Compound	Symmetry	Theory	Remark	Result	measured
Cr3Ir2Au2	P2/m	DFT (r2SCAN)	-	maximum magnetic moment on an individual atom 3.41 μB; saturation magnetization 0.00 T; magnitude of the spin polarisation P at the Fermi energy 0.00 %	-
MnFe₆Ge₆	P6/mmm	DFT (r2SCAN)	-	maximum magnetic moment on an individual atom 3.96 μB; saturation magnetization 1.13 T; magnitude of the spin polarisation P at the Fermi energy 13 %; lowest energy among non-FM spin configurations, referenced to FM 7 meV per magnetic atom	-
chalcopyrite copper iron sulfide	-	DFT (r2SCAN)	-	maximum magnetic moment on an individual atom 3.37 μB; saturation magnetization 0.00 T; lowest energy among non-FM spin configurations, referenced to FM -391 meV per magnetic atom	ordered moment = 3.85 μB (chalcopyrite, tetragonal, for Fe, powder neutron diffraction)
hexagonal yttrium orthoferrite	P6₃cm	r2SCAN+U	the magnetic order is undecided	maximum magnetic moment on an individual atom 3.86 μB; saturation magnetization 0.00 T; lowest energy among non-FM spin configurations, referenced to FM -133 meV per magnetic atom	YFeO3 (orthoferrite, Pnma): saturation magnetisation = 0.0106 T (weak net moment of canted antiferromagnet)
Ni7Pt4	P-1	DFT (r2SCAN)	-	maximum magnetic moment on an individual atom 0.95 μB; saturation magnetization 0.60 T; magnitude of the spin polarisation P at the Fermi energy 64 %; lowest energy among non-FM spin configurations, referenced to FM 36 meV per magnetic atom	-
YMnSi	P4/nmm	DFT (r2SCAN)	-	maximum magnetic moment on an individual atom 3.60 μB; saturation magnetization 0.00 T; magnitude of the spin polarisation P at the Fermi energy 0.00 %; lowest energy among non-FM spin configurations, referenced to FM -162 meV per magnetic atom	-
SrCa₃Mn₈O₁₆	P2₁/m	r2SCAN+U	-	maximum magnetic moment on an individual atom 3.30 μB; saturation magnetization 0.00 T; lowest energy among non-FM spin configurations, referenced to FM -34 meV per magnetic atom	-
ScWO₄	Cmmm	r2SCAN+U	-	maximum magnetic moment on an individual atom 0.45 μB; saturation magnetization 0.00 T; lowest energy among non-FM spin configurations, referenced to FM -2 meV per magnetic atom	-
NbSiSe₃	R3̄	r2SCAN+rVV10	-	maximum magnetic moment on an individual atom 1.04 μB; saturation magnetization 0.00 T; lowest energy among non-FM spin configurations, referenced to FM -61 meV per magnetic atom	-
Ti2OTe2	I4/mmm	DFT (r2SCAN)	-	maximum magnetic moment on an individual atom 0.49 μB; saturation magnetization 0.00 T; lowest energy among non-FM spin configurations, referenced to FM -24.3 meV per magnetic atom	-
ScMoO2	C2/c	r2SCAN+U	-	maximum magnetic moment on an individual atom 2.13 μB; saturation magnetization 0.00 T; lowest energy among non-FM spin configurations, referenced to FM -567 meV per magnetic atom	-
Cu₈Ni₄Fe₃AlS₁₆	P4̄	DFT (r2SCAN)	the magnetic order is undecided	maximum magnetic moment on an individual atom 3.36 μB; saturation magnetization 0.00 T; magnitude of the spin polarisation P at the Fermi energy 0.00 %; lowest energy among non-FM spin configurations, referenced to FM -101 meV per magnetic atom	-
Ti₃VGa₄	Pmma	DFT (r2SCAN)	-	maximum magnetic moment on an individual atom 1.26 μB; saturation magnetization 0.00 T; magnitude of the spin polarisation P at the Fermi energy 0.00 %; lowest energy among non-FM spin configurations, referenced to FM -64 meV per magnetic atom	-
Li₅CoN₃	C2/m	DFT (r2SCAN)	-	maximum magnetic moment on an individual atom 2.42 μB; saturation magnetization 0.00 T; lowest energy among non-FM spin configurations, referenced to FM -158 meV per magnetic atom	-
β-pyrochlore CsW₂O₆	-	DFT (r2SCAN)	-	maximum magnetic moment on an individual atom 0.23 μB; saturation magnetization 0.08 T; magnitude of the spin polarisation P at the Fermi energy 100 %; lowest energy among non-FM spin configurations, referenced to FM 11 meV per magnetic atom	-
Ta2CrFeC3	Cm	DFT (r2SCAN)	-	maximum magnetic moment on an individual atom 2.36 μB; saturation magnetization 0.00 T; magnitude of the spin polarisation P at the Fermi energy 0.00 %; lowest energy among non-FM spin configurations, referenced to FM -79 meV per magnetic atom	-
RuTaO5	Cc	DFT (r2SCAN)	-	maximum magnetic moment on an individual atom 1.11 μB; saturation magnetization 0.00 T	-
Co6AlSi	P4/mmm	DFT (r2SCAN)	-	maximum magnetic moment on an individual atom 1.95 μB; saturation magnetization 1.20 T; magnitude of the spin polarisation P at the Fermi energy 24 %; lowest energy among non-FM spin configurations, referenced to FM 151 meV per magnetic atom	-
AgZrO3	P-1	DFT (r2SCAN)	the magnetic order is undecided	maximum magnetic moment on an individual atom 0.41 μB; saturation magnetization 0.00 T	-
Ag₂BiO₄	I4₁/a	hybrid DFT (HSE06)	-	maximum magnetic moment on an individual atom 0.25 μB; saturation magnetization 0.13 T	-
Ba₂₄ThZr₂RuO₃₂	P4/mmm	r2SCANh	the magnetic order is undecided	maximum magnetic moment on an individual atom 2.19 μB; saturation magnetization 0.04 T	-
Co3Zn4	I4/mmm	DFT (r2SCAN)	-	maximum magnetic moment on an individual atom 1.82 μB; saturation magnetization 0.67 T; magnitude of the spin polarisation P at the Fermi energy 30 %; lowest energy among non-FM spin configurations, referenced to FM 20 meV per magnetic atom	-
Cu₂ReCl₆	P2₁/c	r2SCAN+rVV10	-	maximum magnetic moment on an individual atom 1.72 μB; saturation magnetization 0.00 T; lowest energy among non-FM spin configurations, referenced to FM -21 meV per magnetic atom	-
Mn₅AlB₄	Pmmm	DFT (r2SCAN)	-	maximum magnetic moment on an individual atom 3.13 μB; saturation magnetization 0.00 T; magnitude of the spin polarisation P at the Fermi energy 0.00 %; lowest energy among non-FM spin configurations, referenced to FM -87 meV per magnetic atom	-
Cu₆PtO₈	Immm	DFT (r2SCAN)	-	maximum magnetic moment on an individual atom 0.58 μB; saturation magnetization 0.13 T; magnitude of the spin polarisation P at the Fermi energy 87 %; lowest energy among non-FM spin configurations, referenced to FM -15 meV per magnetic atom	-
GdAgCd₁₀O₈S₄	P1	DFT (r2SCAN)	the magnetic order is undecided	maximum magnetic moment on an individual atom 6.84 μB; saturation magnetization 0.20 T; lowest energy among non-FM spin configurations, referenced to FM 0.0 meV per magnetic atom	-
Zr2TiAl3	R-3m	DFT (r2SCAN)	-	maximum magnetic moment on an individual atom 0.36 μB; saturation magnetization 0.00 T; magnitude of the spin polarisation P at the Fermi energy 0.00 %; lowest energy among non-FM spin configurations, referenced to FM -10 meV per magnetic atom	-
MnFeB₂	Pmc2₁	DFT (r2SCAN)	-	maximum magnetic moment on an individual atom 2.45 μB; saturation magnetization 1.53 T; magnitude of the spin polarisation P at the Fermi energy 11 %; lowest energy among non-FM spin configurations, referenced to FM 56 meV per magnetic atom	MnFeB2 (alloy, Pnma): saturation moment per atom = 0.6816 μB (magnetometry)
NiMo₂O₇	P2/c	r2SCAN+U+rVV10	-	maximum magnetic moment on an individual atom 1.66 μB; saturation magnetization 0.00 T; lowest energy among non-FM spin configurations, referenced to FM -10.6 meV per magnetic atom	-
Zr₃FeN	Cmcm	DFT (r2SCAN)	-	maximum magnetic moment on an individual atom 2.10 μB; saturation magnetization 0.00 T; magnitude of the spin polarisation P at the Fermi energy 0.00 %; lowest energy among non-FM spin configurations, referenced to FM -73 meV per magnetic atom	-
Cs2NaGdH4F2	Imm2	r2SCAN+rVV10	the magnetic order is undecided	maximum magnetic moment on an individual atom 6.82 μB; saturation magnetization 0.43 T; lowest energy among non-FM spin configurations, referenced to FM 0.0 meV per magnetic atom	-
Sr23O22(O2)2	P4/mmm	DFT (r2SCAN)	the magnetic order is undecided	maximum magnetic moment on an individual atom 0.29 μB; saturation magnetization 0.03 T; lowest energy among non-FM spin configurations, referenced to FM 0.0 meV per magnetic atom	-